compound	space group	functional	C44 [GPa]	C66 [GPa]	expt.
NaMnF3	Pnma	r²SCAN	22.1	28.2	-
portlandite Ca(OH)2	-	r²SCAN	11.9	37.0	C44 12 GPa (portlandite, single crystal, Brillouin spectroscopy), C66 35 GPa (single crystal, Brillouin scattering)